{"formula": "NaAuTe", "sg": "P6₃/mmc, hexagonal", "xc": "DFT (PBEsol)", "enthalpy of formation [eV/atom]": -0.49}
{"formula": "ordered W₀.₇₅Mo₀.₂₅S₁.₇₅Se₀.₂₅", "sg": "P3m1, trigonal", "case": "-1% biaxial strain in the (0001) plane", "xc": "PBE+D3(BJ)", "remark": "doubtful", "direction-averaged optical dielectric constant": 12.12}
{"formula": "YSc₂AlN₄", "sg": "I-4m2, tetragonal", "xc": "DFT (PBEsol)", "m_h* (harmonic average over directions) [m_0]": 0.324}
{"formula": "Sb₂Te₃ (antimony tritelluride)", "sg": "R-3m, rhombohedral", "case": "+2% biaxial strain in the (0001) plane", "xc": "PBE+D3(BJ)", "volume per atom [Å³ per atom]": 32.0, "measured": "unstrained Sb2Te3 (R-3m): volume 31.24 Å³/atom (diffraction)"}